First-principles data

Crystal & Symmetry & Case & Theory & Result & measured \\
\hline
orthorhombic NaBi$_{3}$O$_{4}$Br$_{2}$ & Amm2 & sulfur dopant on an oxygen site ($\mathrm{S_{O}}$), 1 in 12 & r2SCAN & a-axis lattice constant 5.645 Å; b-axis lattice constant 5.654 Å; c-axis length 12.83 Å; average nearest-neighbor distance at the 4-coordinate dopant site 2.587 Å; volume change per atom 4.102 % & - \\
hexagonal Mg$_{9}$Si$_{5}$ & P6$_{3}$/m & aluminum dopant on a magnesium site ($\mathrm{Al_{Mg}}$) (11-fold site), 1 in 18 & r2SCAN & a-axis lattice constant 7.110 Å; c-axis length 12.25 Å; average nearest-neighbor distance at the 11-coordinate dopant site 3.038 Å; volume change per atom -0.953 % & - \\
epsilon-Fe$_{5}$Al$_{8}$ & - & mercury dopant on an aluminum site ($\mathrm{Hg_{Al}}$) (11-fold site), 1 in 16 & r2SCAN & a-axis lattice constant 8.841 Å; average nearest-neighbor distance at the 11-coordinate dopant site 2.733 Å; volume change per atom 2.284 % & - \\
trigonal CdZn$_{3}$Se$_{2}$Te$_{2}$ & P3m1 & aluminum dopant on a cadmium site ($\mathrm{Al_{Cd}}$), 1 in 4 & r2SCAN & a-axis lattice constant 4.238 Å; c-axis length 13.95 Å; average nearest-neighbor distance at the 4-coordinate dopant site 2.572 Å; volume change per atom -0.087 % & - \\
tetragonal LaPd$_{4}$P$_{2}$ & P4$_{2}$/mnm & tellurium dopant on a phosphorus site ($\mathrm{Te_{P}}$), 1 in 8 & r2SCAN & a-axis lattice constant 7.837 Å; c-axis length 3.919 Å; average nearest-neighbor distance at the 6-coordinate dopant site 2.710 Å; volume change per atom 2.709 % & - \\
monoclinic Sc$_{5}$MoN$_{6}$ & C2/m & - & r2SCAN & a-axis lattice constant 5.443 Å; b-axis lattice constant 9.415 Å; c-axis length 5.448 Å & - \\
cubic Ca$_{4}$Ir & Pm$\bar{3}$m & iron dopant on an iridium site ($\mathrm{Fe_{Ir}}$), 1 in 8 & r2SCAN & a-axis lattice constant 5.610 Å; average nearest-neighbor distance at the 6-coordinate dopant site 2.882 Å; volume change per atom 0.818 % & - \\
trigonal Zn$_{3}$Se$_{2}$Te & P3m1 & bromine dopant on a selenium site ($\mathrm{Br_{Se}}$) (site 1 of 2), 1 in 8 & r2SCAN & a-axis lattice constant 4.170 Å; c-axis length 10.10 Å; average nearest-neighbor distance at the 4-coordinate dopant site 2.723 Å; volume change per atom 2.916 % & - \\
orthorhombic AgMnTiS$_{4}$ & Imma & zirconium dopant on a titanium site ($\mathrm{Zr_{Ti}}$), 1 in 4 & PBEsol & a-axis lattice constant 7.146 Å; b-axis lattice constant 7.210 Å; c-axis length 10.10 Å; average nearest-neighbor distance at the 6-coordinate dopant site 2.543 Å; volume change per atom 1.819 % & - \\
tetragonal Ag$_{2}$CuAsSe$_{4}$ & I$\bar{4}$ & - & r2SCAN & a-axis lattice constant 5.974 Å; c-axis length 10.91 Å & - \\
A15 Nb$_{3}$Pb & Pm$\bar{3}$n & - & r2SCAN & a-axis lattice constant 5.352 Å; ρ$_{calc}$ 10.53 g/cm^3; mean nearest-neighbour distance 2.755 Å; avg. distance from Pb to its 12 NNs 2.992 Å & a = 5.333 Å (diffraction) \\
monoclinic YCo$_{4}$Ni$_{8}$ & C2/m & - & PBEsol & a-axis lattice constant 9.333 Å; b-axis lattice constant 8.131 Å; c-axis length 4.581 Å & - \\
trigonal TiCoGe & P31m & ruthenium dopant on a germanium site ($\mathrm{Ru_{Ge}}$) (next to 3 Co and 6 Ti), 1 in 9 & r2SCAN & a-axis lattice constant 6.404 Å; c-axis length 3.477 Å; average nearest-neighbor distance at the 9-coordinate dopant site 2.546 Å & - \\
monoclinic Pd$_{4}$Cu$_{3}$Sn$_{2}$ & C2/m & - & r2SCAN & a-axis lattice constant 8.286 Å; b-axis lattice constant 4.064 Å; c-axis length 8.213 Å & - \\
rhombohedral Pt$_{2}$NiSi$_{4}$ & R$\bar{3}$m & - & r2SCAN & a-axis lattice constant 3.779 Å; c-axis length 25.30 Å & - \\
monoclinic Ir$_{4}$Si$_{5}$ & P2$_{1}$/m & tin dopant on an iridium site ($\mathrm{Sn_{Ir}}$) (next to 3 Ir and 7 Si), 1 in 16 & r2SCAN & a-axis lattice constant 5.890 Å; b-axis lattice constant 3.721 Å; c-axis length 12.34 Å; average nearest-neighbor distance at the 10-coordinate dopant site 2.753 Å; volume change per atom 2.113 % & - \\
NbW3S6Se2 & Imm2 & Bi substituting for Se, 1 in 4 & r2SCAN+D3(BJ) & a-axis lattice constant 3.232 Å; b-axis lattice constant 25.37 Å; c-axis length 5.620 Å; average nearest-neighbor distance at the 3-coordinate dopant site 2.923 Å; volume change per atom 1.637 % & - \\
BaBi4O6Cl2 & I4/mmm & S substituting for Cl, 1 in 4 & r2SCAN+D3(BJ) & a-axis lattice constant 3.900 Å; c-axis length 31.96 Å; average nearest-neighbor distance at the 21-coordinate dopant site 3.597 Å; volume change per atom -0.241 % & - \\
cubic cadmium sulfide & F$\bar{4}$3m & - & r2SCAN & a-axis lattice constant 5.878 Å & a = 5.818 Å (β (cubic)) \\
rhombohedral Zr$_{3}$NbS$_{8}$ & R$\bar{3}$m & - & r2SCAN+rVV10 & a-axis lattice constant 7.199 Å; c-axis length 17.89 Å; ρ$_{calc}$ 3.865 g/cm^3; mean nearest-neighbour distance 2.516 Å; mean layer spacing 5.965 Å & - \\
tetragonal PuNi$_{2}$Si$_{2}$ & I4/mmm & tungsten dopant on a plutonium site ($\mathrm{W_{Pu}}$), 1 in 8 & PBEsol & a-axis lattice constant 3.827 Å; c-axis length 9.697 Å; average nearest-neighbor distance at the 16-coordinate dopant site 2.972 Å; volume change per atom -2.288 % & - \\
YCoSi & P4/nmm & - & r2SCAN & a-axis lattice constant 3.877 Å; c-axis length 6.998 Å & - \\
cubic Ba$_{2}$ZrRhO$_{6}$ & Fm$\bar{3}$m & niobium dopant on a zirconium site ($\mathrm{Nb_{Zr}}$), 1 in 4 & r2SCAN & a-axis lattice constant 8.168 Å; average nearest-neighbor distance at the 6-coordinate dopant site 2.003 Å; volume change per atom -0.736 % & - \\
tetragonal Pb$_{3}$SnSe$_{2}$Te$_{2}$ & P4mm & indium dopant on a tin site ($\mathrm{In_{Sn}}$), 1 in 4 & r2SCAN+rVV10 & a-axis lattice constant 4.431 Å; c-axis length 12.79 Å; average nearest-neighbor distance at the 6-coordinate dopant site 3.123 Å; volume change per atom -0.412 % & - \\